Formula  Space group  System  Method  Remark  Result  lab value
Bi2CuAgO2S2  P-4m2  -  GW (G0W0@r2SCAN)  -  strong-absorption onset (α = 10 μm⁻¹) 2.224 eV; reflectivity R(λ = 589 nm) 33.42 %; refractive index at a wavelength of 589 nm 3.725; extinction coefficient at 589 nm 0.231; refractive index at a wavelength of 193 nm 2.298; extinction coefficient at 193 nm 2.084  -
Sn2S3Se  P1  -  DD-RSH-CAM  -  computed E_gap 1.9 eV  -
AgNi  Pmma  ferromagnetic (100) planes stacked antiferromagnetically  DFT-PBEsol  -  volume 14 Å³ per atom  -
NiIrCoSi6  P3m1  -  vdW-DF-cx  -  N(E) within ~0.2 eV of EF 0.240 states/eV per atom  -
CuAgTeO4  I-4  -  MACE-MPA-0 (machine-learned potential)  doubtful: it relaxed to a cell whose proportions differ from the given one's by over 8%; without LO-TO splitting  top zone-centre optical mode 609 1/cm  -
Mo4N3  I4/mmm  -  RPA@r2SCAN  -  E_f -0.2 eV/atom  -
AgCo2Si4  R-3m  -  DFT-PBEsol  -  E_f -0.4 eV/atom  -
InGaNSb  P3m1  -  optB88-vdW  -  N(E) within ~0.2 eV of EF 0.286 states/eV per atom  -
Tl4Se5Te  I4/m  at 2 GPa  DFT-r2SCAN  -  N(E) within ~0.2 eV of EF 0.505 states/eV per atom  -
Ru2As3P  Pm  -  DFT-r2SCAN  -  electron band mass 0.72 m₀  -
Cd2K2STeSe  Cm  -1.5% (001) biaxial strain  CHGNet 0.3.0 (machine-learned potential)  -  elastic strain energy 0.709 meV atom⁻¹; mean in-plane stress σ∥ (positive = tensile) -0.228 GPa  -
MgBi2O6  P-31m  -  PBEsol+D3  -  G_VRH 46.45 GPa; aggregate Young's modulus Y (VRH) 121.9 GPa; elastic tensor component C11 210.2 GPa; elastic tensor component C12 113.8 GPa; elastic tensor component C13 74.90 GPa; elastic tensor component C33 108.6 GPa  -
CsCl-type AlIr  -  [110] axis strained uniaxially by +3%  DFT-r2SCAN  -  average electron speed at the Fermi level 3.892 10⁵ m/s; elastic strain energy 12.67 meV atom⁻¹; σ (uniaxial, tension positive) 9.736 GPa  -
AlRu2Nb  Pm-3m  -  DFT-r2SCAN  -  E_f -0.7 eV/atom  -
RaSrCaFeS6  F-43m  -  DFT-r2SCAN  -  density ρ 4.175 g/cc; nearest-neighbor distance averaged over all atoms 2.555 Å; length of lattice vector a 9.857 Å; average distance from the S site to its first coordination shell 2.273 Å  -
C16H4Cl4N4  P-1  at 0.5 GPa  CHGNet 0.3.0+D3(BJ) (machine-learned potential)  -  volume 11 Å³ per atom  C16H4Cl4N4 (P-1) at ambient pressure: volume = 12.89 Å³/atom (296 K, diffraction)
Bi2NiO6  P42/mnm  non-spin-polarized  DFT-HSE06  -  computed E_gap 0.0 eV  -
carbon dioxide  P42/mnm  -  vdW-DF2  -  elastic tensor component C33 20.32 GPa; elastic tensor component C44 9.39 GPa; Poisson's ratio (Voigt–Reuss–Hill average) 0.327  CO2 (Pa-3): Poisson's ratio = 0.26 (80 K)
C5FeSe5  C2/c  -  DFT-HSE06  -  computed lowest direct band-gap energy E_dir 2.461 eV  -
C14H20CuF12N2O2  P2/c  -  DFT (LDA)  -  computed E_gap 1.2 eV  -
ZrP2O6H2  P-3m1  +0.8% (0001) biaxial strain  HSE06+D3  -  volume 13 Å³ per atom  unstrained ZrP2O6H2 (P-3m1): volume = 12.89 Å³/atom (diffraction)
Ca2LaPt2PdGa3  Amm2  at 3 GPa  DFT-HSE06  -  volume 20 Å³ per atom  -
MnFeCo4Ga2  P4/mmm  -  MACE-MPA-0 (machine-learned potential)  -  elastic tensor component C44 147.7 GPa; Poisson's ratio (Voigt–Reuss–Hill average) 0.293; longitudinal sound velocity vl (polycrystalline) 6.077 km/s; transverse sound velocity vt of the polycrystalline aggregate 3.285 km/s; elastic Debye temperature θD 479.1 K  -
La2NiSn  Pnma  -  DFT-PBEsol  -  lowest zone-center optical phonon frequency (negative if imaginary) 47.65 1/cm  -